DFT results

| Crystal | Symmetry | System | experiment | Method | Remark | Result |
|---|---|---|---|---|---|---|
| dihafnium sulfide (Hf2S) | P6_3/mmc, no. 194 | at 8 GPa | - | DFT (LDA) | doubtful: the average over energy may be far from the value at the Fermi level itself, and can even change the other way | density of states within about 0.2 eV of the Fermi level 0.412 states/eV per atom |
| LaCu2PS2 | I4/mmm, no. 139 | - | - | MACE-MPA-0 (machine-learned potential) | without LO-TO splitting | top optical phonon 243 cm⁻¹ |
| La3Pb | Pm-3m | - | - | DFT-PBEsol | - | density 8.372 g/cm³; mean distance to the nearest neighbour 3.524 Å; lattice constant a 4.983 Å; mean distance from the Pb site to its 12 nearest neighbours 3.524 Å |
| hafnium diboride (HfB2) | P6/mmm, no. 191 | lattice fixed to that of TiB2 | HfB2 (P6/mmm): bulk modulus 282 GPa (powder, radial X-ray diffraction under pressure) | SevenNet-l3i5 (machine-learned potential) | - | bulk modulus 422 GPa |
| HfGe2Si3N8 | C2, no. 5 | under biaxial strain of -1% in the (001) plane | - | DFT-PBEsol | doubtful | hole mass (harmonic mean over directions) 1.487 m_e |
| ordered W0.25Mo0.75Se0.5Te1.5 | P3m1, no. 156 | under biaxial strain of +4.5% in the (0001) plane | - | rev-vdW-DF2 | - | strain normal to the (0001) plane -2.376 % |
| WC-type vanadium(III) nitride | P-6m2, no. 187 | - | - | DFT-PBEsol | - | density of states at the Fermi level 0.137 states/eV per atom |
| TaNbO5 | P2_1/m, no. 11 | strained +1.5% in shear between [001] and [010] | - | PET-OMAD-S (machine-learned potential) | - | energy relative to the unstrained cell 0.185 meV/atom; shear stress 0.269 GPa |
| ordered Sn0.5Si0.5STe0.25Se0.75 | - | 2D form | - | DFT-PBE | - | theoretical band gap 0.00 eV |
| RuPd2NiGe2 | P-4m2, no. 115 | under biaxial strain of -0.5% in the (001) plane | - | DFT-PBE | - | density of states within about 0.2 eV of the Fermi level 0.751 states/eV per atom |
| YLaN2 | P4/mmm, no. 123 | - | - | PET-MAD-S 1.6 (machine-learned potential) | - | volume 16.5 Å³ per atom |
| MgGeSSe | R3m, no. 160 | - | - | PET-MAD-S 1.6 (machine-learned potential) | - | energy of formation -0.84 eV per atom |
| SnGeS2 | Pmn21 | +4.5% shear strain between [001] and [010] | - | GW (G0W0@PBE) | - | theoretical smallest direct gap 1.429 eV |
| TaNb2B2 | P4/mbm, no. 127 | under biaxial strain of +3% in the (001) plane | - | PET-OMAD-S (machine-learned potential) | - | energy relative to the unstrained cell 30.16 meV/atom; mean in-plane stress, positive in tension 12.21 GPa |
| ordered SrZr0.5Hf0.5O3 | I4/m, no. 87 | - | - | DFT-r2SCAN | - | theoretical band gap 4.38 eV |
| CsRbZrF6 | P-3m1, no. 164 | under uniaxial strain of -0.75% in the [1-100] direction | - | DFT-r2SCAN | - | lattice constant a 6.245 Å; lattice constant c 9.747 Å; density 4.252 g/cm³; mean distance to the nearest neighbour 2.234 Å; shortest distance from Cs to its first shell of neighbours 2.997 Å; longest distance from Cs to its first shell of neighbours 3.233 Å |
| ordered Ga0.5Al0.5N | Pmn2_1, no. 31 | uniaxial [100] strain of +2.4%, laterally clamped | - | WC | - | hole mass (harmonic mean over directions) 0.551 m_e |
| NaTiNBr | R3m, no. 160 | +3% (0001) biaxial strain, out-of-plane dimension fixed | - | optB86b-vdW | - | mean Fermi velocity 1.517 10⁵ m/s; largest spin moment on one atom 0.821 μB; energy relative to the unstrained cell 19.07 meV/atom; mean in-plane stress, positive in tension 6.088 GPa |
| magnesium germanium nitride (MgGeN2) | P3m1, no. 156 | - | - | DFT-PBE | - | lowest optical phonon at the zone centre (negative if imaginary) 156.7 cm⁻¹ |
| Hf2ZrGeO8 | P2 | - | - | SCAN | doubtful: it includes the strain energy of another functional's geometry | energy of formation -3.30 eV per atom |
| indium(II) sulfide (InS) | - | 2D form, in-plane uniaxial ε = -0.75%, ⊥ shortest lattice translation | - | DFT-PBEsol | - | energy relative to the unstrained cell 0.476 meV/atom; uniaxial stress, positive in tension -0.437 N/m |
| Rh | Fm-3m | - | shear modulus 149 GPa, Young's modulus 386.4 GPa (fcc), C11 413 GPa (fcc, 300 K), C12 194 GPa (fcc, 300 K) | DFT-PBEsol | - | density of states within about 0.2 eV of the Fermi level 1.292 states/eV per atom; mean Fermi velocity 6.161 10⁵ m/s; shear modulus (Hill average) 175.9 GPa; Young's modulus (Hill average) 440.9 GPa; elastic constant C11 473.4 GPa; elastic constant C12 209.6 GPa |
| titanium(IV) oxide (TiO2) | Fm-3m, no. 225 | lattice fixed to that of ZrO2 | unstrained TiO2 (anatase, I41/amd): smallest direct gap 3.98 eV (experiment quoted from earlier work) | GW (G0W0@PBE) | - | theoretical smallest direct gap 2.288 eV |
| Tl2LiFeF6 | P-3m1, no. 164 | - | - | DFT-r2SCAN | - | net moment 0.50 μB per atom |
| B1 barium monotelluride | - | - | volume 42.62 Å³/atom (diffraction) | PET-OMat-S (machine-learned potential) | - | volume 44.6 Å³ per atom |
| CaTiO2Te | P4/mmm, no. 123 | - | - | MACE-MPA-0 (machine-learned potential) | - | energy of formation -1.96 eV per atom |
| Lu2Pb2O7 | C2/m, no. 12 | - | - | DFT-PBEsol | without LO-TO splitting | top optical phonon 779 cm⁻¹ |
| cubic perovskite calcium ruthenium trioxide | - | - | - | DFT-r2SCAN | - | density of states within about 0.2 eV of the Fermi level 0.983 states/eV per atom; largest spin moment on one atom 0.001 μB |
| AuCu9Sn2 | P3m1, no. 156 | - | - | SevenNet-l3i5 (machine-learned potential) | - | volume 14.9 Å³ per atom |
| rock-salt gallium mononitride | - | -4.5% (001) biaxial strain, out-of-plane dimension fixed | - | GFN1-xTB (tight binding) | - | lowest optical phonon at the zone centre (negative if imaginary) -95.89 cm⁻¹ |
| LaYAl2O6 | R32, no. 155 | +1% (0001) biaxial strain, out-of-plane dimension fixed | - | HSE06@PBE | - | theoretical smallest direct gap 6.758 eV |
| Ag3Zn3Pb2 | Pmm2, no. 25 | - | - | DFT-PBE | - | energy of formation 0.07 eV per atom |